DFT results

| formula | space group | case | method | remark | result | experiment |
|---|---|---|---|---|---|---|
| SnS | Cmc21 | sheet, 2 layers | OFR2 | - | calculated band gap 1.49 eV | SnS (orthorhombic monolayer, Pnma): optical gap = 1.4 eV (monolayer, UV-visible absorption) |
| MnCo2Sn | Fm-3m | Ag substituting for Mn, 12.5% Ag | GGA-PBEsol | - | mean density of states in a window of roughly ±0.4 eV centred on E$_F$ 0.587 states/eV per atom; spin polarisation near the Fermi level 19.60 %; total magnetization of the cell 35.97 μ_B; maximum spin magnetic moment on a single atom 3.171 μ_B | - |
| orthorhombic AlCa$_6$Mg$_5$(100) slab | Immm | 8.2 Å film | HSE | - | calculated band gap 0.00 eV | - |
| tetragonal GaHg$_2$NaO$_4$ | I$\bar{4}$2m | - | DFT-LDA | - | E$_{form}$ -1.22 eV atom⁻¹ | - |
| Sc2Ge3S3Te3 | R3m | Mg substituting for Sc (3-fold site), 1 in 6 | r2SCAN+rVV10 | - | energy of substitution 0.94 eV | - |
| cubic AgCuLaY | F$\bar{4}$3m | - | PET-OMAD-S (machine-learned potential) | - | isotropic aggregate V$_P$ 3.525 km s⁻¹; polycrystalline shear wave velocity 1.599 km s⁻¹; Debye temperature from elastic constants 187.5 K | - |
| tetragonal Cs$_3$F$_7$Mn | P4/mbm | substitutional K impurity at the Cs site (10-fold site), 1 in 12 | r²SCAN | - | total magnetization of the cell 12 μ_B; maximum spin magnetic moment on a single atom 2.573 μ_B | - |
| orthorhombic AlRu$_6$Zr$_5$ | Immm | neutral Zr monovacancy (site 3 of 3), 24-atom cell | rev-vdW-DF2 | - | mean density of states in a window of roughly ±0.4 eV centred on E$_F$ 0.587 states/eV per atom | - |
| triclinic Br$_3$INa | P$\bar{1}$ | - | HSE | - | calculated largest spacing between adjacent energy levels near the Fermi level 2.592 eV; calculated energy of the lowest unoccupied state relative to the highest occupied state 2.592 eV | - |
| tetragonal As$_3$Ca$_4$La$_2$O$_2$(101) slab | I4/mmm | 13.3 Å film | r²SCAN | - | specific surface energy 0.81 J/m^2 | - |
| trigonal C$_5$Mo$_4$SiW$_2$ | P3m1 | neutral antisite Si on the Mo sublattice (site 2 of 4), 48-atom cell | HSE12 | - | mean density of states in a window of roughly ±0.4 eV centred on E$_F$ 0.219 states/eV per atom | - |
| Ta2MoCo9 | P4/mmm | Cu substituting for Co (site 3 of 4), 1 in 36 | HSE | - | mean density of states in a window of roughly ±0.4 eV centred on E$_F$ 0.453 states/eV per atom | - |
| CuMoO$_4$-III | P$\bar{1}$ | substitutional vanadium impurity at the Cu site, 1 in 4 | GGA-PBEsol | not the ground state | maximum spin magnetic moment on a single atom 0.470 μ_B | - |
| orthorhombic HfSi$_2$TaWZr | Pmn2$_1$ | - | r²SCAN | - | V/N 17.1 Å^3/atom | - |
| orthorhombic Br$_2$Cl$_2$Li$_2$Mn | Pmm2 | - | DFT-LDA | - | magnetization M 0.71 μB per atom | - |
| Ga$_2$Pt$_2$Zn | - | (100)-oriented film, about 14 Å thick (on the ordered crystal's own axes) | HSE | - | work function Φ 4.91 eV | - |
| CaCo2Ga3 | Cmcm | Cd substituting for Ga (9-fold site), 1 in 12 | r²SCAN | - | energy of substitution 1.45 eV | - |
| double perovskite Ba$_2$NbO$_6$Yb | - | substitutional S impurity at the O site, 1 in 18 | HSE | doubtful: it includes the strain energy of another functional's geometry | energy of substitution 3.64 eV | - |
| AgCu6 | R-3 | (11-20) surface, 6.8 Å film | r²SCAN | - | work function Φ 4.37 eV | - |
| AgGaSc | - | (100)-oriented film, about 9 Å thick ({11-20} on the underlying hexagonal axes) | r²SCAN | - | work function Φ 4.36 eV | - |
| ScPdCu | Cmcm | (100) surface, 6.4 Å film | GGA-PBEsol | - | specific surface energy 1.61 J/m^2 | - |
| moganite (O$_2$Si) | - | substitutional Zn impurity at the Si site (site 2 of 2), 1 in 18 | r²SCAN | - | total magnetization of the cell 2 μ_B; maximum spin magnetic moment on a single atom 0.405 μ_B | - |
| trigonal S$_2$Se$_2$SnZr | P$\bar{3}$m1 | substitutional Hf impurity at the Sn site, 1 in 4 | B3LYP | - | calculated largest spacing between adjacent energy levels near the Fermi level 0.747 eV; calculated energy of the lowest unoccupied state relative to the highest occupied state 0.747 eV | - |
| tetragonal ordered ZnGe$_{0.5}$Si$_{0.5}$N$_2$ | I$\bar{4}$ | substitutional Bi impurity at the Ge site, 1 in 4 | DFT-LDA | doubtful: the moment doesn't fit the electron count, so bands are partly filled on this k-mesh | calculated largest spacing between adjacent energy levels near the Fermi level 1.185 eV; calculated energy of the lowest unoccupied state relative to the highest occupied state 0.000 eV | - |